Computed values

## NaLuO2 [R-3m, #166]
PBEsol results
magnetic moment: 0.00 μB per atom

## WTe2I [Pmmn, #59]
r2SCAN+rVV10 results
theoretical density: 7.91 g cm⁻³
decomposition energy (negative if stable): 74 meV/atom
cohesive energy: 3.78 eV/atom
DOS at the Fermi level: 0.36 per eV per atom

## MgAl2H8 [P-3m1]
r2SCAN results
volume per atom: 12.5 Å3/atom

## TlAu2SeBr [P21/m, #11]
r2SCAN+rVV10 results
volume per atom: 27.8 Å3/atom

## Gd2NiSnO6 [P21/c, #14]
r2SCAN results
magnetic moment: 0.00 μB per atom

## Tl2AgTaS4 [C2, #5]
r2SCAN+rVV10 results
theoretical density: 6.47 g cm⁻³
decomposition energy (negative if stable): 26 meV/atom
cohesive energy: 4.26 eV/atom

## RbKTiSe3 [Cmcm, #63]
r2SCAN+rVV10 results
magnetic moment: 0.00 μB per atom

## HfOSe [P4/nmm]
r2SCAN results
theoretical density: 8.64 g cm⁻³
decomposition energy (negative if stable): 59 meV/atom
cohesive energy: 6.53 eV/atom

## Bi3O3(OH)F2 [P1], no spin
r2SCAN results
volume per atom: 17.2 Å3/atom

## CaPtAl [Pnma, #62]
r2SCAN results
volume per atom: 19.9 Å3/atom
expt.: volume = 19.82 Å³/atom (293 K, diffraction)

## Cs2AgF [R-3m]
HSE06 results
theoretical minimum direct band gap: 1.90 eV

## LaCoOs3B4 [P2]
r2SCAN results
maximum local moment m_max: 0.72 Bohr magnetons
magnetisation μ_0M: 0.00 T
absolute DOS spin polarization at E_F: 0.0 %
ferromagnetic stabilization energy relative to the lowest competing magnetic order: -5 meV per magnetic atom